Computed values

crystal  space group  case  functional  remark  result  observed
LiHf$_2$N$_3$  Cmcm  -  HSE06  -  computed band gap 1.82 eV  -
CsCo$_2$As$_2$  I4/mmm  -  r2SCAN  -  ΔH$_f$ -0.37 eV atom⁻¹  -
La$_2$GeI$_2$  P$\bar{3}$m1  -  HSE06+D3  -  computed band gap 0.54 eV  -
CrB-type CaSi  Cmcm  -  r²SCAN+rVV10  -  α$_{sol}$ (flat surface) 62 %; −Re(ε)/Im(ε) at a wavelength of 633 nm 0.00; reflectivity R(λ = 633 nm) 34 %  -
RhP$_3$  R$\bar{3}$c  -  r2SCAN  -  density 4.96 g/cm³; energy relative to the most stable decomposition products 682 meV atom⁻¹; cohesive energy E$_c$ 3.89 eV atom⁻¹; DOS at the Fermi level 0.22 per eV per atom  RhP3 (skutterudite, Im-3): density 5.05 g/cm³ (298 K, X-ray density)
defect chalcopyrite HgGa$_2$S$_4$  I$\bar{4}$  -  r²SCAN+rVV10  -  total magnetic moment per atom 0.00 μ_B/atom  -
Pb$_3$GeS$_4$  R3m  -  a calculation of effective masses (r²SCAN on HSE06's structure, without spin-orbit coupling)  -  average hole effective mass 0.32 m_e; electron DOS mass 0.20 m_e; effective electron mass m$_n$* in the direction of lowest mass 0.20 m_e; heaviest principal electron mass 0.23 m_e; vertical energy gap from the conduction band edge to the next band up 0.54 eV; hole density-of-states effective mass 0.31 m_e  -
Cs2LiYBr6  Fm-3m  -  r²SCAN+rVV10  -  ΔH$_f$ -2.10 eV atom⁻¹  -
Cs$_2$PbO$_3$  Cmcm  -  HSE06  -  computed direct band gap 2.93 eV; density 6.36 g/cm³; energy relative to the most stable decomposition products -39 meV atom⁻¹  -
scheelite-type KReO$_4$  -  -  r2SCAN  -  electronic contribution to the dielectric constant 2.64; lowest optic-mode frequency ω$_{opt}$,min 56 1/cm; max. Gamma-point phonon frequency (incl. LO/TO splitting) 998 1/cm; width of the range with a negative dielectric constant within the 770–1250 cm⁻¹ window 45 1/cm  -
Ca$_2$PtTe  Fm$\bar{3}$m  -  r2SCAN  -  average volume per atom 25.0 Å3/atom  -
Li$_2$MgSnSe$_4$  I$\bar{4}$2m  -  r²SCAN+rVV10  -  total magnetic moment per atom 0.00 μ_B/atom  -
TlPaO$_4$  I4$_1$/a  -  r2SCAN  -  static ε$_r$ 61.9  -
(110)-oriented BN surface  F$\bar{4}$3m  alternative termination  r2SCAN  -  surface energy 2.98 J m⁻²  -
ordered Ba$_{0.5}$Sr$_{0.5}$Ge$_3$  P$\bar{6}$m2  -  r2SCAN  -  spectral bandwidth of optical hyperbolicity 1.42 eV; C* 2; L* value 78; colour coordinate a* -1; colour coordinate b* -2; minimum plasma frequency over polarization directions 2.50 eV  -
K$_3$PO$_2$S$_2$  Pnma  -  r²SCAN+rVV10  -  total magnetic moment per atom 0.00 μ_B/atom  -
RbKSe  F$\bar{4}$3m  -  r²SCAN+rVV10  -  average volume per atom 39.8 Å3/atom  -
CaCoO$_3$  Cmcm  -  r2SCAN  -  average volume per atom 9.9 Å3/atom  -
Cs2OsO4F2  Cmc21  -  r2SCAN  -  electronic contribution to the dielectric constant 2.69; lowest optical phonon frequency at Γ 31 1/cm; max. Gamma-point phonon frequency (incl. LO/TO splitting) 935 1/cm  -
BaCu2GeAs  I4mm  -  LDA  -  average volume per atom 18.7 Å3/atom  -
AgHg$_2$Te$_2$I  Imm2  -  HSE06 with spin-orbit coupling  -  HSE06 valence-band-edge Rashba constant 0.49 eV Å; overall single-axis fraction of the CBM spin texture (HSE06) 56 %; HSE06 lowest direct band gap minus fundamental band gap, both including spin–orbit coupling 0.00 eV; overall single-axis fraction of the VBM spin texture (HSE06) 92 %; ΔE$_{valley}$ (VBM, HSE06) 0.000 meV  -
RaPd2P2  P4/mmm  -  r2SCAN  -  total magnetic moment per atom 0.00 μ_B/atom  -
Y$_2$Se$_3$  Cmcm  -  r²SCAN+D4  -  highest Γ-point phonon frequency without LO–TO splitting 222 1/cm; strongest Raman mode frequency 181 1/cm; strongest-peak-to-total Raman area ratio A$_{peak}$/A$_{total}$ 42 %  -
SnOF2  C2/c  -  r²SCAN+rVV10  -  density 5.46 g/cm³; energy relative to the most stable decomposition products 53 meV atom⁻¹; cohesive energy E$_c$ 4.37 eV atom⁻¹  SnOF2 (cubic): density 4.77 g/cm³
Sr$_2$H$_2$(BH$_4$)Br  R3m  -  r2SCAN  -  average volume per atom 15.7 Å3/atom  -
CsSnIBr$_2$  P4/mbm  -  HSE06  -  computed direct band gap 0.94 eV  CsSnIBr2 (alloy, Pm-3m): band gap 1.65 eV (optical absorption onset)
BaI$_2$·H$_2$O  Pnma  -  HSE06  -  computed direct band gap 4.66 eV; computed electronic band gap E$_g$ with SOC included 4.32 eV  -
MgZnC  F-43m  -  r2SCAN  -  ΔH$_f$ 0.29 eV atom⁻¹  -
TlBiSCl$_2$  Pnma  -  r²SCAN+rVV10  -  total magnetic moment per atom 0.00 μ_B/atom  -
CaIn$_6$Sn  Fm$\bar{3}$m  -  r²SCAN, from the optical spectrum  -  Drude plasma frequency 6.68 eV  -
TaTc  Pm-3m  -  PBEsol  -  thermal pressure coefficient at 300 K (PBEsol) 4.09 MPa/K; absolute value of the mean linear thermal expansion coefficient at 300 K (PBEsol) 4.9 ppm/K  -
Th$_2$Be$_3$Ge  P$\bar{6}$m2  -  r2SCAN  the magnetic order is undecided  total magnetic moment per atom 0.11 μ_B/atom  -